HSE06 hybrid DFT run on SnMg2SiN4 in #121, uniaxial [001] strain of +0.5% finished: lattice parameter a = 4.491 angstrom, c-axis lattice parameter = 9.527 angstrom, ρ_calc = 4.345 g/cm³, mean nearest-neighbor separation = 1.878 angstrom, d_min(N–first shell) = 1.764 angstrom, longest center-to-vertex distance in the N coordination polyhedron = 1.764 angstrom
HSE06 hybrid DFT run on tetragonal SnCsBr3, +1.5% (001) biaxial strain finished: lattice parameter a = 8.331 angstrom, c-axis lattice parameter = 5.857 angstrom, ρ_calc = 4.014 g/cm³, mean nearest-neighbor separation = 3.136 angstrom, d_min(Cs–first shell) = 3.875 angstrom, longest center-to-vertex distance in the Cs coordination polyhedron = 4.166 angstrom [observed: unstrained SnCsBr3 (P4/mbm): a = 8.179, c = 5.819 Å (270 K, synchrotron X-ray powder diffraction)]
r2SCAN meta-GGA run on Ta3Mo5 intermetallic in #44 finished: lattice parameter a = 3.204 angstrom, lattice parameter b = 4.522 angstrom, c-axis lattice parameter = 18.16 angstrom, ρ_calc = 12.91 g/cm³, mean nearest-neighbor separation = 2.738 angstrom, d_min(Ta–first shell) = 2.723 angstrom
r2SCAN meta-GGA run on InAl7As8 in Pmm2 finished: lattice parameter a = 4.051 angstrom, lattice parameter b = 8.106 angstrom, c-axis lattice parameter = 11.45 angstrom, ρ_calc = 3.989 g/cm³, mean nearest-neighbor separation = 2.464 angstrom
r2SCAN meta-GGA run on Pd8Al in I4/mmm finished: lattice parameter a = 8.279 angstrom, c-axis lattice parameter = 3.875 angstrom, ρ_calc = 10.98 g/cm³, mean nearest-neighbor separation = 2.718 angstrom
r²SCAN+rVV10 run on Al3AsSeS2 in #8 finished: lattice parameter a = 6.396 angstrom, lattice parameter b = 10.37 angstrom, c-axis lattice parameter = 5.370 angstrom, ρ_calc = 3.415 g/cm³, mean nearest-neighbor separation = 2.309 angstrom, β (conventional cell) = 125.3 degrees
PBE+U run on EuOsGa3 in Pm-3m finished: lattice parameter a = 6.567 angstrom
DFT (PBEsol) run on Pu2Pt2Sn intermetallic in #127 finished: lattice parameter a = 7.547 angstrom, c-axis lattice parameter = 3.774 angstrom, ρ_calc = 15.41 g/cm³, mean nearest-neighbor separation = 2.832 angstrom
HSE06+D3 run on C2H6Cl5SeTa in Cmc21, at 2 GPa finished: lattice parameter a = 7.828 angstrom, lattice parameter b = 11.52 angstrom, c-axis lattice parameter = 10.38 angstrom, ρ_calc = 3.317 g/cm³, mean nearest-neighbor separation = 1.628 angstrom, d_min(H–first shell) = 1.084 angstrom
r2SCAN meta-GGA run on Magnéli phase Ti9O17, +2% (010) biaxial strain finished: lattice parameter a = 5.627 angstrom, lattice parameter b = 7.070 angstrom, c-axis lattice parameter = 15.03 angstrom, ρ_calc = 4.175 g/cm³, mean nearest-neighbor separation = 1.905 angstrom, d_min(O–first shell) = 1.836 angstrom [observed: Ti9O17 (P-1): a = 5.524 Å (X-ray diffraction, on the paper's own axes)]
HSE06 hybrid DFT run on BaGa2GeO6 in R-3, R-3 order with 67% unlike pairs finished: lattice parameter a = 5.052 angstrom, c-axis lattice parameter = 18.72 angstrom, ρ_calc = 5.361 g/cm³, mean nearest-neighbor separation = 1.995 angstrom
r²SCAN+D3(BJ) run on titanium sulfide TiS2 in #194 finished: lattice parameter a = 3.331 angstrom, c-axis lattice parameter = 12.01 angstrom, ρ_calc = 3.223 g/cm³, mean nearest-neighbor separation = 2.435 angstrom [observed: TiS2 (P-3m1): density 3.22 g/cm³ (approximate)]
DFT (PBEsol) run on Sc2Ru3Co intermetallic in #166, uniaxial [0001] strain of -1% finished: lattice parameter a = 5.080 angstrom, c-axis lattice parameter = 12.12 angstrom, ρ_calc = 8.312 g/cm³, mean nearest-neighbor separation = 2.637 angstrom, d_min(Sc–first shell) = 2.919 angstrom, longest center-to-vertex distance in the Sc coordination polyhedron = 3.101 angstrom
DFT (PBEsol) run on sodium iron fluoride NaFeF3 in #63, uniaxial [010] strain of -1% finished: lattice parameter a = 2.948 angstrom, lattice parameter b = 10.35 angstrom, c-axis lattice parameter = 7.476 angstrom, ρ_calc = 3.954 g/cm³, mean nearest-neighbor separation = 2.105 angstrom, d_min(Fe–first shell) = 2.025 angstrom [observed: NaFeF3 (Cmcm): a = 3.138, b = 10.209, c = 7.459 Å (on the paper's own axes)]
r2SCAN meta-GGA run on Ta4VWMn2 intermetallic in #123, +2% (001) biaxial strain finished: lattice parameter a = 3.174 angstrom, c-axis lattice parameter = 12.42 angstrom, ρ_calc = 14.18 g/cm³, mean nearest-neighbor separation = 2.713 angstrom, d_min(Mn–first shell) = 2.695 angstrom, longest center-to-vertex distance in the Mn coordination polyhedron = 2.700 angstrom
HSE06 hybrid DFT run on Cd4S2SeTe in #115 finished: lattice parameter a = 4.333 angstrom, c-axis lattice parameter = 12.21 angstrom, ρ_calc = 5.218 g/cm³, mean nearest-neighbor separation = 2.616 angstrom
r2SCAN meta-GGA run on Ge5Se7 in #12 finished: lattice parameter a = 12.88 angstrom, lattice parameter b = 3.722 angstrom, c-axis lattice parameter = 12.43 angstrom, ρ_calc = 5.209 g/cm³, mean nearest-neighbor separation = 2.556 angstrom, β (conventional cell) = 101.4 degrees
r²SCAN+rVV10 run on Ge2H4O2SSe in #7 finished: lattice parameter a = 5.571 angstrom, lattice parameter b = 6.245 angstrom, c-axis lattice parameter = 8.718 angstrom, ρ_calc = 3.395 g/cm³, mean nearest-neighbor separation = 1.614 angstrom, β (conventional cell) = 109.5 degrees
r2SCAN meta-GGA run on barium lutetium tungsten oxide Ba2LuWO6 in #139 finished: lattice parameter a = 5.896 angstrom, c-axis lattice parameter = 8.342 angstrom, ρ_calc = 8.353 g/cm³, mean nearest-neighbor separation = 2.190 angstrom
r2SCAN meta-GGA run on IrCu6 intermetallic in #166, uniaxial [0001] strain of -0.5% finished: lattice parameter a = 4.084 angstrom, c-axis lattice parameter = 17.43 angstrom, ρ_calc = 11.35 g/cm³, mean nearest-neighbor separation = 2.427 angstrom, d_min(Ir–first shell) = 2.507 angstrom, longest center-to-vertex distance in the Ir coordination polyhedron = 2.857 angstrom
r²SCAN+D3(BJ) run on C18H10Cl2N2O4 in P21/c, at 3 GPa finished: lattice parameter a = 11.97 angstrom, lattice parameter b = 3.407 angstrom, c-axis lattice parameter = 17.27 angstrom, ρ_calc = 2.029 g/cm³, mean nearest-neighbor separation = 1.199 angstrom, d_min(C–first shell) = 1.076 angstrom
DFT (PBEsol) run on zirconium iron osmium boride ZrFeOs2B2 in #65, ferromagnetic alignment finished: lattice parameter a = 5.439 angstrom, lattice parameter b = 8.829 angstrom, c-axis lattice parameter = 2.981 angstrom, ρ_calc = 12.74 g/cm³, mean nearest-neighbor separation = 2.243 angstrom
r2SCAN meta-GGA run on Ba2IrNiZn6 in R-3m, +2% uniaxial strain along [1-100] finished: lattice parameter a = 6.759 angstrom, c-axis lattice parameter = 16.67 angstrom, ρ_calc = 7.034 g/cm³, mean nearest-neighbor separation = 2.564 angstrom, d_min(Ni–first shell) = 2.353 angstrom, longest center-to-vertex distance in the Ni coordination polyhedron = 2.358 angstrom
r2SCAN meta-GGA run on ordered In0.625Ga0.375Sb in #12 finished: lattice parameter a = 14.87 angstrom, lattice parameter b = 8.369 angstrom, c-axis lattice parameter = 7.213 angstrom, ρ_calc = 6.891 g/cm³, mean nearest-neighbor separation = 2.928 angstrom, β (conventional cell) = 109.3 degrees
r2SCAN meta-GGA run on barium strontium hafnium oxide Ba2SrHf3O9 in #123 finished: lattice parameter a = 4.144 angstrom, c-axis lattice parameter = 12.43 angstrom, ρ_calc = 8.102 g/cm³, mean nearest-neighbor separation = 2.236 angstrom, d_min(Hf–first shell) = 2.037 angstrom, longest center-to-vertex distance in the Hf coordination polyhedron = 2.094 angstrom
r2SCAN meta-GGA run on CaAuBi intermetallic in #194 finished: lattice parameter a = 4.787 angstrom, c-axis lattice parameter = 8.269 angstrom, ρ_calc = 9.025 g/cm³, mean nearest-neighbor separation = 2.993 angstrom
r2SCAN meta-GGA run on Al3Cu2NiHfSc2 in #38 finished: lattice parameter a = 3.660 angstrom, lattice parameter b = 11.74 angstrom, c-axis lattice parameter = 6.752 angstrom, ρ_calc = 6.123 g/cm³, mean nearest-neighbor separation = 2.584 angstrom, d_min(Ni–first shell) = 2.450 angstrom
HSE06+D3 run on C6Al2Cl10N2S4 in #2, at p = 1.5 GPa finished: lattice parameter a = 6.801 angstrom, lattice parameter b = 7.066 angstrom, c-axis lattice parameter = 11.28 angstrom, ρ_calc = 2.147 g/cm³, mean nearest-neighbor separation = 1.753 angstrom, d_min(Cl–first shell) = 1.675 angstrom [observed: C6Al2Cl10N2S4 (P-1): a = 7.202, b = 7.229, c = 11.284 Å (293 K, X-ray diffraction, on the paper's own axes)]
r2SCAN meta-GGA run on hexagonal CsNiF3 in P63/mmc, spins ferromagnetic finished: lattice parameter a = 6.232 angstrom, c-axis lattice parameter = 5.203 angstrom, ρ_calc = 4.717 g/cm³, mean nearest-neighbor separation = 2.234 angstrom [observed: CsNiF3 (2H, P63/mmc): a = 6.24, c = 5.22 Å (X-ray diffraction)]
DFT (PBEsol) run on MnFe6Al5 intermetallic in #65 finished: lattice parameter a = 4.000 angstrom, lattice parameter b = 12.00 angstrom, c-axis lattice parameter = 5.651 angstrom, ρ_calc = 6.429 g/cm³, mean nearest-neighbor separation = 2.429 angstrom, d_min(Mn–first shell) = 2.422 angstrom
r2SCAN meta-GGA run on Ti5Cu6Al in Immm, -0.8% biaxial strain in the (010) plane finished: lattice parameter a = 4.165 angstrom, lattice parameter b = 6.503 angstrom, c-axis lattice parameter = 12.37 angstrom, ρ_calc = 6.419 g/cm³, mean nearest-neighbor separation = 2.561 angstrom, d_min(Ti–first shell) = 2.566 angstrom
r2SCAN meta-GGA run on scandium antimonide Sc5Sb in #65 finished: lattice parameter a = 4.447 angstrom, lattice parameter b = 14.13 angstrom, c-axis lattice parameter = 4.491 angstrom, ρ_calc = 4.078 g/cm³, mean nearest-neighbor separation = 3.151 angstrom, d_min(Sb–first shell) = 3.160 angstrom